Compound, Symmetry, System, Theory, Remark, Result, experimental value
melilite Sr₂CoGe₂O₇, -, -, DFT-r2SCAN, -, maximum magnetic moment on an individual atom 2.44 Bohr magnetons; μ_0M_s 0.00 T; energy by which FM order is favored over the best competing order -5 meV per magnetic atom, "ordered moment = 2.81 μB (for Co, 2.5 K, neutron powder diffraction), saturation moment per atom = 0.275 μB (in a saturating field, along c, 1.4 K, pulsed-field magnetization)"
SrH4P2O6, P-1, -, G0W0 with spin-orbit coupling, -, theoretical Eg 10.35 eV, -
SiAs₄Se₈, P4̄, -, r²SCAN+rVV10, -, mean atomic volume 27.6 Å^3/atom, -
Ca₂P₂S₆, P2₁/c, -, derived from diffusion Monte Carlo on cohesion (with LDA's fixed nodes) and from the RPA on formation and cohesion (on r²SCAN's orbitals), -, RPA underestimate of E_coh 0.14 eV per atom, -
FeNiPt6, P4/mmm, -, DFT-r2SCAN, -, density ρ 18.43 g/cm³; energy above the convex hull of competing phases 17 meV atom⁻¹; crystal binding energy relative to isolated atoms 5.62 eV per atom; D(EF) 0.92 per eV per atom, -
Zr₂Zn₂Al, I4/mmm, -, DFT-r2SCAN, -, enthalpy of formation -0.36 eV per atom, -
MgIn₂SnN₄, I4̄2m, -, DFT-r2SCAN, -, modulus of rigidity 59 GPa; Young's modulus of elasticity 156 GPa, -
InSbSe₂, R3̄m, -, DFT-HSE06, -, theoretical Eg 0.00 eV, -
HoFeAl5, P4/mmm, -, DFT-r2SCAN, -, incompressibility 92 GPa, -
ScTi₉N₉, P1̄, -, DFT-r2SCAN, -, incompressibility 259 GPa, -
sodium metagermanate (Na₂GeO₃), Cmc2₁, -, DFT-r2SCAN, -, mean atomic volume 13.7 Å^3/atom, volume = 13.83 Å³/atom (diffraction)
CaCu₃Ge₄O₁₂, Im3̄, -, "PBEsol+DMFT at 600 K, paramagnetic", -, maximum DMFT instantaneous local moment √⟨m_z²⟩ 0.94 Bohr magnetons; largest persistent on-site moment along one axis in the paramagnetic DMFT solution 0.90 Bohr magnetons, -
tetragonal palladous oxide, -, -, "PBEsol+DMFT at 600 K, paramagnetic", -, mass enhancement m*/m from DFT+DMFT 1.18; electronic specific heat coefficient γ per formula unit from dynamical mean-field theory 1.3 mJ/(mol K²); instantaneous local moment (DFT+DMFT) 0.869 Bohr magnetons; DMFT local moment m_loc on long timescales 0.06 Bohr magnetons; DMFT bandgap Eg in the PM phase 0.0 eV, "optical gap = 0.6 eV (298 K, diffuse reflectance)"
OsSn, P2₁3, (100) surface plane, DFT-r2SCAN, may be polar, E_surf 1.05 J/m², -
CaMnFeGe₂, P4/nmm, -, DFT-r2SCAN, -, modulus of rigidity 48 GPa; Young's modulus of elasticity 119 GPa, -
stannite CZGeSe, I4̄2m, -, DFT-r2SCAN, -, density ρ 5.54 g/cm³; energy above the convex hull of competing phases 8 meV atom⁻¹; crystal binding energy relative to isolated atoms 3.34 eV per atom, "density = 5.54 g/cm³ (tetragonal stannite, calculated from X-ray cell)"
Bi₆Cr₂O₁₅, Ccc2, -, DFT-HSE06, -, mean atomic volume 16.5 Å^3/atom, -
α-titanium carbosilicide, -, -, derived from VASP (r²SCAN) and from the RPA on formation and cohesion (on r²SCAN's orbitals), -, RPA correction to the DFT formation energy 0.068 eV per atom, -
Mg₅TeSe₄, Immm, -, DFT-r2SCAN, -, enthalpy of formation -1.34 eV per atom, -
CaRu2GeN, Cmcm, -, DFT-r2SCAN, -, theoretical Eg 0.00 eV, -
bismuth monosulfide (BiS), P3̄m1, -, DFT-HSE06, -, theoretical Eg 0.00 eV, -
AlSI, P21/m, (001) surface, DFT-r2SCAN, -, E_surf 0.02 J/m², -
Sc₄AsS₃, I4/mmm, -, r²SCAN+rVV10, -, density ρ 3.99 g/cm³; energy above the convex hull of competing phases 9 meV atom⁻¹; crystal binding energy relative to isolated atoms 5.67 eV per atom; D(EF) 0.44 per eV per atom, -
Sr3TlN, P63/mmc, (21-30) surface, r²SCAN+rVV10, -, E_surf 0.63 J/m², -
LiCaCrF6, P-31c, -, "PBEsol+DMFT at 600 K, paramagnetic", -, maximum DMFT instantaneous local moment √⟨m_z²⟩ 3.02 Bohr magnetons; largest persistent on-site moment along one axis in the paramagnetic DMFT solution 2.93 Bohr magnetons, -
beta-lithium boronitride, -, -, DFT-HSE06, -, theoretical Eg 4.70 eV, -
Mg₂Al₂Se₃S₂, P3̄m1, -, DFT-HSE06, -, theoretical lowest direct bandgap 2.34 eV, -
In2Sb2Te5, P-3m1, -, vdW-DF-cx, -, density ρ 6.65 g/cm³; energy above the convex hull of competing phases 42 meV atom⁻¹; D(EF) 0.52 per eV per atom, -
La3Th3Si4, Amm2, (011) surface, DFT-r2SCAN, -, E_surf 1.11 J/m², -
Ca₂ZrF₈, I4̄2m, (112) surface plane, DFT-r2SCAN, -, E_surf 0.57 J/m², -
Ba₂LaReO₆, Fm3̄m, -, DFT-r2SCAN, -, density ρ 7.22 g/cm³; energy above the convex hull of competing phases 41 meV atom⁻¹; crystal binding energy relative to isolated atoms 6.07 eV per atom; D(EF) 0.42 per eV per atom, -
Cd4ZnSe5, Cmc21, -, HSE06+D3, -, mean atomic volume 26.5 Å^3/atom, -